Within r2SCAN+rVV10, CdGa2GeN4 (Pmn21) is found to have an energy of formation of -0.42 eV/atom.
Within r²SCAN, orthorhombic La₂GaSbO₇ (Imma) (temperature: 300) is found to have a lattice thermal conductivity along c at 300 K by the Boltzmann equation in r2SCAN of 3.02 W/(m K).
Within r2SCAN+rVV10, CuPS (P31) is found to have a density of 4.12 g/cm³ and a cohesive energy of 3.87 eV/atom.
Within HSE06, rhombohedral lead zinc telluride (PbZnTe₂) (R3m) is found to have a calculated band gap of 1.27 eV.
Within r²SCAN, the (112̄0) facet of hexagonal tungsten boride (WB) (P6̄m2) is found to have a surface energy of 1.58 J/m2.
As measured, WSe2 (P63/mmc) has a thermal conductivity of 2.45 W/(m K) (along c, 295 K, time-domain thermoreflectance). Within Boltzmann equation in the hybrid HSE06+D3, 2H-WSe2 (P63/mmc) (temperature: 300) (remark: relaxed again to a volume 8% smaller than its try's) is found to have a mean lattice thermal conductivity at 300 K by the Boltzmann equation in HSE06 of 44.36 W/(m K), a lattice thermal conductivity in its worst direction at 300 K by the Boltzmann equation in HSE06 of 6.66 W/(m K), a ratio of the best direction's lattice thermal conductivity to the worst's at 300 K by the Boltzmann equation in HSE06 of 9.49, a mean width of the phonons, as a share of their frequency, at 300 K by the Boltzmann equation in HSE06 of 0.20 % and a share of the lattice thermal conductivity that is tunnelling between modes at 300 K by the Boltzmann equation in HSE06 of 0.00 %.
Within r²SCAN, trigonal zirconium tungsten nitride (ZrW₂N₄) (P3̄m1) is found to have an energy of formation of -0.53 eV/atom.
Within r²SCAN, orthorhombic cadmium gold tin sulfide (CdAu₂SnS₄) (Pmma) is found to have a bulk modulus of 64 GPa.
Measurements on ScNi (Pm-3m) find a volume of 15.94 Å³/atom (diffraction). Within r2SCAN, at 300 K with vibrations, cubic ScNi intermetallic (Pm3̄m) is found to have a volume at 300 K with vibrations by r2SCAN of 15.76 Å³ per atom.
As measured, InS (orthorhombic, Pnnm) has a band gap of 2.07 eV (4.2 K). InS (R-3m) was studied in HSE06+D3, where its calculated band gap equals 1.62 eV.
Rb2BaSnTe4 (P21212) (temperature: 300) was studied in Boltzmann equation in PET-MAD, on a structure that the potential relaxed and DFT didn't, where its mean lattice thermal conductivity at 300 K by the Boltzmann equation in a learned potential equals 0.41 W/(m K), its lattice thermal conductivity in its best direction at 300 K by the Boltzmann equation in a learned potential equals 0.54 W/(m K), its lattice thermal conductivity in its worst direction at 300 K by the Boltzmann equation in a learned potential equals 0.25 W/(m K), its ratio of the best direction's lattice thermal conductivity to the worst's at 300 K by the Boltzmann equation in a learned potential equals 2.16, its mean lattice thermal conductivity with one isotope of each element at 300 K by the Boltzmann equation in a learned potential equals 0.42 W/(m K) and its mean width of the phonons, as a share of their frequency, at 300 K by the Boltzmann equation in a learned potential equals 3.90 %.
rhombohedral copper molybdenum oxide (CuMoO₂) (R3̄m) (temperature: 300) was studied in Boltzmann equation in r2SCAN+U, where its mean width of the phonons, as a share of their frequency, in r2SCAN+U at 300 K equals 0.7 % and its share of the lattice thermal conductivity that is tunnelling between modes at 300 K by the Boltzmann equation in r2SCAN+U equals 0.34 %.